AgSnO(AsO₄) (space group C2/c, No. 15) was studied in r2SCAN shifted to the HSE06 gap, where its refractive index at 589 nm for light polarized at 54° to a equals 1.92, its refractive index at 29° from [001] at a wavelength of 589 nm equals 1.93 and its RI at 589 nm (along b) equals 1.95.

AgCrTiS₄ (silver chromium titanium sulfide) (space group P1, No. 1) was studied in r²SCAN, where its hull distance equals 15 meV/atom, its atomisation energy per atom equals 4.32 eV per atom and its mass density equals 4.02 g/cc.

tetragonal lanthanum oxide chloride (space group P4/nmm, No. 129) was studied in r²SCAN, where its per-atom electron population of the occupied La(5d) states equals 1.2, its lanthanum 5d band centre (filled states only, valence band top at zero) equals -1.81 eV, its per-atom electron population of the occupied La(4f) states equals 0.2, its lanthanum 4f band centre (filled states only, valence band top at zero) equals -0.89 eV, its per-atom electron population of the occupied O(2p) states equals 4.7 and its oxygen 2p band centre (filled states only, valence band top at zero) equals -1.02 eV.

Mn2Ge2O7 (space group C2/m) was studied in r2SCAN+U, where its band gap pressure coefficient equals 7.4 meV/GPa, its computed band-gap deformation potential dE_g/d ln V equals -0.95 eV, its computed hydrostatic deformation potential of the lowest direct gap (dE/d ln V) equals -0.57 eV, its d ln M/d ln V equals 0.21 and its incompressibility K equals 128 GPa.

La₃Ga₄Cl (lanthanum gallium chloride) (space group I4/mcm, No. 140) was studied in r²SCAN, where its density of states at the Fermi energy equals 0.30 per eV per atom.

the Sr-Ca-Zn-Bi compound SrCaZnBi₂ (space group Cmc2₁, No. 36) was studied in r2SCAN+rVV10, where its magnitude of the Ca quadrupole coupling constant equals 0.983 MHz, its highest NQR transition frequency for Ca equals 0.211 MHz, its main component Vzz of the EFG tensor at Zn equals 1.91 ×10²¹ V/m², its EFG asymmetry parameter η at the Zn site equals 0.49, its magnitude of the Zn quadrupole coupling constant equals 5.64 MHz and its highest NQR transition frequency for Zn equals 1.62 MHz.

Within r²SCAN, TaNbSi2As2 (space group P4mm) is found to have a worst-axis ρ0λ of 38.5 ×10⁻¹⁶ Ω m².

Within r2SCAN+rVV10, K₂SrThTe₄ (potassium strontium thorium telluride) (space group P2/m, No. 10) is found to have a computed Eg^dir of 1.68 eV and a computed band-gap energy (incl. SOC) of 1.49 eV.

sodium monosulfide (Na₂S) (space group Pnma, No. 62) was studied in r²SCAN, where its effective electron mass in the c direction equals 0.29 m_0, its electron effective mass along [010] equals 0.29 m_0 and its electron effective mass along the a axis equals 0.30 m_0.

BaCu(SO₄)₂ (space group P1̄, No. 2) was studied in r2SCAN+U, where its antiferromagnetic ordering temperature equals 0.43 K, its mean-field estimate of the ordering temperature equals 1.5 K, its Curie-Weiss temperature θCW equals -1.4 K, its magnon bandwidth equals 0.81 meV and its highest magnon speed equals 0.52 km/s.

Within r²SCAN, the Ba-Pd-Al compound Ba₂PdAl₂ (space group R3̄m, No. 166) is found to have a mean Bader charge on barium atoms of 0.72 e, a mean Bader charge on palladium atoms of -2.83 e and a mean Bader charge on aluminum atoms of 0.72 e.

α-LaS2 (space group P21/c) was studied in r²SCAN, where its main component Vzz of the EFG tensor at La equals -6.68 ×10²¹ V/m², its EFG asymmetry parameter η at the La site equals 0.90, its magnitude of the La quadrupole coupling constant equals 33.3 MHz and its highest NQR transition frequency for La equals 6.51 MHz.

BaSrYNbO₆ (space group F4̄3m, No. 216) was studied in r²SCAN, where its average QTAIM atomic volume of Ba equals 22.8 Å³, its average QTAIM atomic volume of Sr equals 18.2 Å³, its average QTAIM atomic volume of Y equals 11.6 Å³, its average QTAIM atomic volume of Nb equals 8.7 Å³ and its average QTAIM atomic volume of O equals 14.5 Å³.

LuY₃O₆ (lutetium yttrium oxide) (space group C2, No. 5) was studied in r²SCAN, where its me* equals 0.54 m_0.

Within r²SCAN, the La-Pt-Al compound La₄PtAl₁₂ (space group Im3̄m, No. 229) (remark: metallic, and in good metals electrons carry most of the heat) is found to have a K/μ of 1.26, a speed of sound (longitudinal) of 5.67 km/s, a transverse sound velocity of 3.52 km/s, an average acoustic velocity of 3.88 km/s, a ΘD of 420 K and a minimum lattice contribution to the thermal conductivity of 0.93 W/m-K.

Sc₅NS₄ (space group I4/m, No. 87) was studied in r²SCAN, where its worst-axis ρ0λ equals 17.2 ×10⁻¹⁶ Ω m².

Ca₃Fe₂Re₂O₁₂ (calcium iron rhenium oxide) (space group P1, No. 1) was studied in r2SCAN+U, where its hull distance equals 29 meV/atom, its mass density equals 5.83 g/cc and its ΔEf with SOC equals -2.338 eV per atom.

CsGdZnTe₃ (cesium gadolinium zinc telluride) (space group Cmcm, No. 63) was studied in r2SCAN+rVV10, where its mean Bader charge on cesium atoms equals 0.79 e, its mean Bader charge on gadolinium atoms equals 1.76 e, its mean Bader charge on zinc atoms equals 0.53 e and its mean Bader charge on tellurium atoms equals -1.02 e.

Within r2SCAN + spin-orbit coupling, CsAu2F7 (space group C2/c) is found to have a spin-orbit-induced spin splitting in the valence band of 0.00 meV, a k-linear spin-splitting coefficient of the valence band of 0.00 eV Å, an energy separation of the spin-split conduction bands of 0.00 meV and a spin-splitting parameter α of the conduction band of 0.00 eV Å.

Within r²SCAN, the Y-Zn-Al compound YZnAl (space group Pnma, No. 62) is found to have a plasma frequency ωp of 3.37 eV, a √⟨v_F²⟩ of 4.43 ×10⁵ m/s, a ρλ of 21.0 ×10⁻¹⁶ Ω m², a min. plasma freq. of 2.99 eV, a maximum plasma frequency of 3.79 eV and a best-axis ρλ of 17.6 ×10⁻¹⁶ Ω m².

the Rh-Fe-Ga compound Rh₂FeGa (space group Fm3̄m, No. 225) was studied in r²SCAN, where its net magnetic moment μ equals 1.12 μB per atom.

sulfurous anhydride (SO₂) (space group Aea2, No. 41) was studied in r2SCAN+rVV10, where its mean atomic volume equals 17.0 Å^3/atom. Measurements on it find a volume of 18.45 Å³/atom (143 K, diffraction).

Within r²SCAN, Hf3NiPd3As4 (space group Pm) is found to have a density of states at the Fermi energy of 0.090 per eV per atom.

Within r²SCAN, the Mo-Ni-Al compound MoNi₆Al (space group P4/mmm, No. 123) is found to have a Re εr at 633 nm wavelength of -9.9 and an imaginary part of the dielectric function at 633 nm of 37.